DFT results

- La2FeAlO6 (Fm-3m), at p = 3 GPa: PBEsol (remark: doubtful: the cells may be in different spin or electronic states, so their differences needn't come from the stated change) average volume per atom 10.9 A^3/atom
- Sn3SiO8 (Pmmm), biaxially strained by +2% in the (010) plane: rigid-ion Morse (force field) average volume per atom 11.4 A^3/atom
- TaNbO5 (Pmn21), uniaxial strain ∥ [001]: +1.5%: r2SCAN average volume per atom 14.0 A^3/atom
- Zr4TaC5 (I4/mmm), uniaxial strain ∥ [100]: +1.6%: PBEsol average volume per atom 12.5 A^3/atom
- TiTaCSi (R3m): SevenNet-l3i5 (machine-learned potential) average volume per atom 13.4 A^3/atom
- SnSi7C8 (P3m1): GFN1-xTB (tight binding) average volume per atom 11.5 A^3/atom
- niobium mononitride (I41md), biaxially strained by -0.75% in the (001) plane: r2SCAN average volume per atom 10.7 A^3/atom [measured: unstrained NbN (Fm-3m): volume 10.47 Å³/atom (diffraction)]
- Zr2Rh4AlAs (R-3m): PET-OMAD-S (machine-learned potential) average volume per atom 15.5 A^3/atom
- Th3Ge2 (P4/mbm), -2.25% biaxial strain in the (001) plane: PBEsol average volume per atom 25.0 A^3/atom [measured: unstrained Th3Ge2 (P4/mbm): volume 26.51 Å³/atom (diffraction)]
- Ag3In3Sb2 (Pmm2): MACE-MPA-0 (machine-learned potential) average volume per atom 26.6 A^3/atom
- α-quartz silicon dioxide, biaxially strained by +1% in the (0001) plane: PBE average volume per atom 13.2 A^3/atom [measured: unstrained SiO2 (P3121): volume 12.58 Å³/atom (diffraction)]
- Cd2HgSe3 (P3m1): PBEsol average volume per atom 28.5 A^3/atom
- Pb2ZrRuO6 (R3m): MACE-MPA-0 (machine-learned potential) average volume per atom 13.9 A^3/atom
- ZnSnPAs (I212121): SevenNet-l3i5 (machine-learned potential) average volume per atom 24.7 A^3/atom
- SiGe (Amm2): MACE-MPA-0 (machine-learned potential) average volume per atom 21.7 A^3/atom
- 2H-SiC (P63mc), started as wurtzite: PBE+D3(BJ) average volume per atom 10.3 A^3/atom [measured: volume 10.34 Å³/atom (diffraction)]